crystal	space group	case	method	mean atomic volume [Å³/atom]	experiment
ordered In₀.₆Al₀.₄P₀.₈Sb₀.₂	Imm2, orthorhombic	ε_[100] = -1.6%, uniaxial	PBEsol	24.7	-
ordered CaIn₁.₅Ga₀.₅Te₄	Pm, monoclinic	ε_biax = +1.2% in the (010) plane	optPBE-vdW	35.3	-
MgTiCuZn	F4̄3m, cubic	-	PBEsol	14.8	-
HfC₂	P6/mmm, hexagonal	-	HSE06	9.5	-
CsEuS₂	P6₃/mmc, hexagonal	-	SevenNet-l3i5 (machine-learned potential)	31.7	-
BaPt₂Au₄	I4/mmm, tetragonal	-	r2SCAN	19.8	-
BaLaCuSe₃	Cmcm, orthorhombic	-	r²SCAN+D3(BJ)	27.5	-
Hf₂S	P3̄m1, trigonal	-	PET-OMat-S (machine-learned potential)	19.4	-
BiSb3Te6	Pm	-	rVV10	34.7	-
β-V2N	P-31m	-	HSE06	10.1	-
CsKPdO₂	C2/m, monoclinic	-	HSE06	19.1	-
Ba2ZrTiO6	Fm-3m	-1.5% uniaxial strain along [111]	optB88-vdW	14.0	-
TaRu₃In₂	P4/mmm, tetragonal	-	LDA	15.6	-
InB₃As₄	Cm, monoclinic	-	PBEsol	16.6	-
VS2	R-3m	+0.8% biaxial strain in the (0001) plane	r²SCAN+D3(BJ)	17.5	-
Pb₃GeSSe₃	Cm, monoclinic	-	PBEsol	26.2	-
BaIn₂S₂Se₂	Cccm, orthorhombic	-	PET-OMAD-S (machine-learned potential)	29.2	-
ferroelectric NaNO₂	-	-	MACE-MPA-0 (machine-learned potential)	14.0	volume = 13.92 Å³/atom (diffraction)
IrPTe	P2₁3, cubic	-	HSE06	18.2	-
Ba₂RhCu₂	R3̄m, rhombohedral	-	PET-MAD-S 1.6 (machine-learned potential)	31.7	-
Sn₂WS₅Se	P3m1, trigonal	-	r²SCAN+rVV10	21.8	-
HfWSi₂C₄	P3m1, trigonal	-	PBEsol	12.1	-
CdPb₃S₃Se	R3m, rhombohedral	-	r2SCAN	25.6	-
Ba₂ZrSnO₆	I4/m, tetragonal	-	PBEsol	14.3	-